First-principles data

crystal; space group; case; theory; remark; result; measured
MgInGaTe4; I-4, No. 82; -; PBEsol; without LO-TO splitting; ω_max(Γ) 250 cm⁻¹; -
ordered Mg0.4Zn0.6Se; R3m, No. 160; -; LDA; -; volume 23.1 Å^3/atom; -
CdZnSnSe4; I-4; -; MACE-MPA-0 (machine-learned potential); without LO-TO splitting; ω_max(Γ) 211 cm⁻¹; -
Nb2MoRu4Ir; P4/mmm, No. 123; -; MACE-MPA-0 (machine-learned potential); -; "second-order elastic constant C44 89.68 GPa; Poisson's ratio from the Hill-averaged bulk and shear moduli 0.349; longitudinal acoustic velocity (polycrystalline average) 5.528 km/s; transverse sound velocity vt of the polycrystalline aggregate 2.659 km/s; ΘD (elastic) 357.6 K"; -
Ca2LaNbO6; R-3; -; r²SCAN; -; "lowest zone-centre optic mode frequency (negative when imaginary) 109.4 cm⁻¹; ⟨ε∞⟩ 4.264; polarization-averaged long-wavelength refractive index 2.065; Δn (ne − no) 0.009"; -
Ta2CO; P4/mmm; on the lattice of Zr2CO; PBEsol; without LO-TO splitting; ω_max(Γ) 421 cm⁻¹; -
Sc2GeO5; Cmc21, No. 36; -; PBEsol; without LO-TO splitting; ω_max(Γ) 861 cm⁻¹; -
HgZn4S2Se3; R3m, No. 160; -; SG4; -; volume 22.3 Å^3/atom; -
Ba2MnZn2As2O2; I4/mmm; -1% biaxial strain in the (001) plane; TM; -; "average DOS within approximately ±0.2 eV of the Fermi level 0.244 states/eV per atom; spin polarisation near the Fermi level -64.12 %; maximum local spin moment 4.214 μB"; -
SrGaSi; I41md, No. 109; -; rSCAN; doubtful: it includes the strain energy of another functional's geometry; enthalpy of formation -0.48 eV per atom; -
Li4AgBr5; R3m; -; PBE0-1/3; -; calculated Eg 5.23 eV; -
Sn2Zn2Se3Te; Cm, No. 8; -; optPBE-vdW; doubtful; electron effective mass 0.24 m_0; -
CaO2; Immm; -; DSH; -; calculated Eg 6.35 eV; -
NaInSnF6; P312, No. 149; -; r²SCAN; -; volume 18.0 Å^3/atom; -
Bi3AsSe6; R3m, No. 160; (0001) plane strained biaxially by +2%, remaining dimensions unchanged; optB86b-vdW; -; calculated Eg (direct) 0.152 eV; -
Sc3In2GaN6; P-3m1, No. 164; -; PBEsol; -; electron effective mass 0.63 m_0; -
MgTiRhIn; F-43m, No. 216; -; r²SCAN; -; volume 16.6 Å^3/atom; -
In2AlN3; I-4m2, No. 119; (001) plane strained biaxially by +1.5%, remaining dimensions unchanged; GW (G₀W₀@r²SCAN); -; calculated Eg (direct) 1.282 eV; -
Ba2ReH7; Cm; +1.6% biaxial strain in the (001) plane, other dimensions held; vdW-DF3-opt2; -; calculated Eg (direct) 1.562 eV; -
ordered In0.5Ga0.5S; Cm, No. 8; using the InGaSe2 cell parameters; HSEsol; -; calculated Eg 1.97 eV; -
Li2YScSe4; P2/m, No. 10; -; r²SCAN+D3(BJ)-ATM; -; volume 21.5 Å^3/atom; -
Ga2B3P5; Imm2, No. 44; -; SCAN0; -; calculated Eg (direct) 1.730 eV; -
Zr2GaC; R-3m, No. 166; -; HSEsol; -; calculated Eg 0.00 eV; -
ZrVW2N2; Amm2; on the lattice of ZrTiW2N2; HSE06; -; calculated Eg 0.00 eV; -
SrAg2S2; I4/mmm; -; r²SCAN; -; electron effective mass 0.19 m_0; -
CaLa2GeN; P4/mmm; -; PBEsol; -; bulk modulus B 74 GPa; -
1T-HfTe2; P-3m1, No. 164; pressurized to 1 GPa; rev-vdW-DF2; -; lowest zone-centre optic mode frequency (negative when imaginary) 93.19 cm⁻¹; -
normal spinel MgAl2O4; -; uniaxial strain ε = +1.2% along [111]; RS-DDH; -; calculated Eg 8.66 eV; -
HfAuIn; F-43m, No. 216; (001) plane strained biaxially by +2%, remaining dimensions unchanged; PBE0; -; calculated Eg 1.14 eV; -
CrSi2; P4/mmm, No. 123; -; r²SCAN; not the ground state; enthalpy of formation -0.10 eV per atom; CrSi2 (P6222): formation enthalpy -80 kJ/mol (298 K)
AgAuAl2O4; P-6m2, No. 187; pressurized to 5 GPa; r²SCAN; -; volume 10.8 Å^3/atom; -
Li2TiF6; Fm-3m, No. 225; -; SCAN; -; volume 12.1 Å^3/atom; Li2TiF6 (P42/mnm): volume 10.64 Å³/atom (diffraction)